trigonal Ti$_2$Mo$_3$S$_{10}$ in P3m1 by r²SCAN => computed band-gap energy 0.00 eV
orthorhombic AgCdVO$_4$ in Cmcm by r²SCAN => computed band-gap energy 1.73 eV
Sr2PbSe3 in P-3m1 by DD-r²SCANH with spin-orbit coupling => computed band-gap energy 2.36 eV
CsBrF in I4/mmm by HSE => computed band-gap energy 3.74 eV
monoclinic PdIBr in P2$_1$/c by rev-vdW-DF2 => computed band-gap energy 0.54 eV
trigonal sodium sulfite (Na$_2$SO$_3$) in P$\bar{3}$ by HSE => computed band-gap energy 6.45 eV
SmCo2Be2 in C2/m by r²SCAN (remark: 4f levels left out) => computed band-gap energy 0.00 eV
tetragonal SrAtF in P4/nmm by HSE => computed band-gap energy 4.21 eV
dolomite-type Mg$_{0.5}$Cd$_{0.5}$CO$_3$ in R$\bar{3}$ by DD-r²SCANH with spin-orbit coupling => computed band-gap energy 7.80 eV
tetragonal BaAuTeCl in P4/nmm by HSE => computed band-gap energy 0.51 eV
tetragonal AgZnVO$_4$ in I$\bar{4}$ by DD-r²SCANH with spin-orbit coupling => computed band-gap energy 4.80 eV
LiScMgSb2 in P3m1 by HSE => computed band-gap energy 0.55 eV
monoclinic Hg$_2$CrO$_4$ in P2/c by HSE => computed band-gap energy 1.88 eV
CsBeAs in P63/mmc by HSE => computed band-gap energy 1.03 eV
SbSeI in Pmn21 by HSE => computed band-gap energy 1.01 eV [measured: SbSeI (Pnma): band gap 1.7 eV]
double perovskite barium calcium tungstate in Fm$\bar{3}$m by HSE => computed band-gap energy 4.32 eV [measured: Ba2CaWO6 (I4/m): optical gap 3.6 eV (at room temperature, from the onset of optical absorption)]
tetragonal ordered MgSe$_{0.5}$S$_{0.5}$ in P$\bar{4}$m2 by HSE => computed band-gap energy 3.83 eV
tetragonal CsICl$_4$ in I4/mcm by HSE => computed band-gap energy 3.41 eV
orthorhombic Tl$_2$P$_2$S$_6$ in Immm by HSE => computed band-gap energy 2.63 eV
trigonal lutetium oxyselenide (Lu$_2$O$_2$Se) in P$\bar{3}$m1 by DD-RSH-CAM with spin-orbit coupling => computed band-gap energy 3.33 eV
CsBe4(BO3)3 in Pnma by HSE => computed band-gap energy 7.23 eV
tetragonal KBrCl$_4$ in I4/mcm by HSE => computed band-gap energy 3.22 eV
monoclinic cesium metaphosphate (CsPO$_3$) in P2$_1$/c by HSE => computed band-gap energy 6.97 eV
tetragonal YMnH$_8$ in I$\bar{4}$m2 by r²SCAN => computed band-gap energy 2.03 eV